211 MAX phase Cr2AlC
functional: DFT (PBE)
lattice parameter a: 2.847 angstrom
unit-cell parameter c: 12.715 angstrom
experimental value: a = 2.86, c = 12.82 Å (H phase)

YAu3 (Pmmn)
functional: vdW-DF3-opt2
lattice parameter a: 5.007 angstrom
lattice parameter b: 6.141 angstrom
unit-cell parameter c: 5.114 angstrom

Tb4GaSbS9 (Aea2)
functional: RPBE
lattice parameter a: 13.719 angstrom
lattice parameter b: 14.127 angstrom
unit-cell parameter c: 14.480 angstrom
experimental value: a = 13.53, b = 13.85, c = 14.05 Å (293 K, diffraction, on the paper's own axes)

rock-salt KCl (Fm-3m)
functional: revPBE+D3
lattice parameter a: 6.323 angstrom
experimental value: a = 6.29 Å (face-centered cubic, powder)

Li4GeS4 (Pnma)
functional: DFT (PBE)
lattice parameter a: 14.127 angstrom
lattice parameter b: 7.786 angstrom
unit-cell parameter c: 6.209 angstrom
experimental value: a = 14.034, b = 7.755, c = 6.15 Å (diffraction, on the paper's own axes)

L12 Pd3Sn (Pm-3m)
functional: r2SCAN+rVV10
lattice parameter a: 3.984 angstrom
experimental value: a = 3.97 Å (cubic (fcc))

delta′-LiAl3 (Pm-3m)
functional: LAK
lattice parameter a: 3.985 angstrom
experimental value: a = 4.01 Å (δ' (L1_2), precipitate in Al-Li alloys)

Ba4Ge3S9Cl2 (P63)
functional: PBE+D3
lattice parameter a: 9.776 angstrom
unit-cell parameter c: 12.017 angstrom
experimental value: a = 9.82, c = 12.054 Å (293 K, diffraction)

beta′-MgAg
functional: DFT-LDA
lattice parameter a: 3.235 angstrom
experimental value: a = 3.32 Å (B2)

AuCd-type MoPt
functional: r2SCANh
lattice parameter a: 4.456 angstrom
lattice parameter b: 2.719 angstrom
unit-cell parameter c: 4.947 angstrom
experimental value: a = 4.475, b = 2.729, c = 4.914 Å (on the paper's own axes)

Ba4B11O20F (Cmc2_1)
functional: DFT (r2SCAN)
lattice parameter a: 18.874 angstrom
lattice parameter b: 10.758 angstrom
unit-cell parameter c: 8.665 angstrom
experimental value: a = 18.811, b = 10.715, c = 8.603 Å (296 K, diffraction, on the paper's own axes)

TmNi2B2C (I4/mmm)
functional: MS2
lattice parameter a: 3.449 angstrom
unit-cell parameter c: 10.497 angstrom
experimental value: a = 3.49, c = 10.628 Å (5 K, 11B-enriched, neutron powder diffraction)

rock-salt SrTe (Fm-3m)
functional: DFT (r2SCAN)
lattice parameter a: 6.707 angstrom
experimental value: a = 6.66 Å (NaCl type, 298 K)

Ba9SrTi10O30 (P4)
functional: DFT (PBEsol)
lattice parameter a: 8.830 angstrom
unit-cell parameter c: 8.060 angstrom

SrMgSnSe4 (Fdd2)
functional: optB86b-vdW
lattice parameter a: 21.758 angstrom
lattice parameter b: 21.941 angstrom
unit-cell parameter c: 13.448 angstrom
experimental value: a = 21.76, b = 21.858, c = 13.406 Å (293 K, diffraction, on the paper's own axes)

orthorhombic PbBr2
functional: PBE+D3
lattice parameter a: 7.998 angstrom
lattice parameter b: 4.739 angstrom
unit-cell parameter c: 9.631 angstrom
experimental value: a = 8.068, b = 4.767, c = 9.466 Å (on the paper's own axes)